First-principles data

Compound; Symmetry; System; Functional; Atomic volume [Å3/atom]; experimental value
tetragonal Ba2ScBiN6; P4/mmm, no. 123; +0.8% uniaxial deformation along [110]; GGA-PBEsol; 15.8; -
orthorhombic Ba3SrSi2O8; Amm2, no. 38; -; GGA-PBEsol; 13.3; -
orthorhombic Mg4SSe3; Pmn21, no. 31; -; PET-OMat-S (machine-learned potential); 25.9; -
C5H6IN3O2; P212121; at 0.5 GPa; rVV10; 11.6; C5H6IN3O2 (P212121) at ambient pressure: volume 12.28 Å³/atom (173 K, diffraction)
tetragonal Nb2VPt; P42/mmc, no. 131; nonmagnetic calculation; OFR2; 15.9; -
orthorhombic C; Cmcm, no. 63; -; PET-MAD-S 1.6 (machine-learned potential); 6.2; C (Fd-3m): volume 5.67 Å³/atom (313 K, diffraction)
hexagonal GaBN2; P-6m2, no. 187; under an applied pressure of 4 GPa; rev-vdW-DF2; 11.4; -
6H-ZnS; P63mc, no. 186; under biaxial strain of +2% in the (10-10) plane; Stillinger-Weber (force field); 20.1; unstrained ZnS (10-layer polytype, P63mc): volume 19.76 Å³/atom (diffraction)
rhombohedral ZnInAsSe; R3m, no. 160; under biaxial strain of +1.5% in the (0001) plane; SevenNet-0 (machine-learned potential); 27.4; -
rhombohedral Ga2In5As2Sb5; R3m, no. 160; -; GGA-PBEsol; 31.1; -
BaSrAgBi; F-43m; -2% biaxial strain in the (111) plane; r²SCAN; 34.1; -
stannite Cu2ZnSiS4; I-42m, no. 121; -; PET-OMat-S (machine-learned potential); 18.3; Cu2ZnSiS4 (Pmn21): volume 18.26 Å³/atom (296 K, diffraction)
cubic CsSbN2; Fd-3m, no. 227; -; HSE; 21.8; -
orthorhombic Al3Sb2As; Cmcm, no. 63; +1.2% uniaxial deformation along [001]; GGA-PBEsol; 21.5; -
tetragonal Hf2Ir2Zn; P4/mbm, no. 127; -; GGA-PBEsol; 17.6; -
SnGeSSe3; P3m1; -; rev-vdW-DF2; 23.7; -